| compound | space group | case | method | result | experiment |
|---|---|---|---|---|---|
| Sn$_4$S$_7$Se | P3m1 | - | HSE06@PBE | calculated smallest direct gap 1.917 eV | - |
| KLaZr$_2$O$_6$ | P4/mmm | - | DFT (PBE) | density 5.284 g/cm³; mean distance to the nearest neighbour 2.238 Å; lattice constant a 4.139 Å; mean distance from the Zr site to its 6 nearest neighbours 2.092 Å | - |
| TaCoAl$_2$ | P4/mmm | - | DFT (PBEsol) | volume 14.1 Å³ per atom | - |
| C15 ZrFe2 | Fd-3m | - | DFT (PBE) | density of states within about 0.2 eV of the Fermi level 0.761 states/eV per atom; spin polarisation near the Fermi level -15.08 %; largest spin moment on one atom 1.874 μB | ordered moment 2.11 μB (single crystal, for Fe, 4.2 K, polarized and unpolarized neutron diffraction) |
| Ba$_2$YCu$_3$O$_8$ | P4/mmm | (001)-plane biaxial strain: +1% | r2SCAN meta-GGA | lattice constant a 3.925 Å; lattice constant c 11.35 Å; density 6.479 g/cm³; mean distance to the nearest neighbour 2.116 Å; shortest distance from Ba to its first shell of neighbours 2.751 Å; longest distance from Ba to its first shell of neighbours 2.775 Å | - |
| InP | - | (001)-plane biaxial strain: +1% | DFT-LDA | lowest optical phonon at the zone centre (negative if imaginary) 302.7 cm⁻¹ | - |
| TiAg3 | Pm-3m | - | DFT-LDA | calculated band gap 0.00 eV | - |
| BiAlO$_3$ | R3m | (0001)-plane biaxial strain: +2.4% | r2SCAN meta-GGA | energy relative to the unstrained cell 14.20 meV/atom; mean in-plane stress, positive in tension 8.502 GPa | - |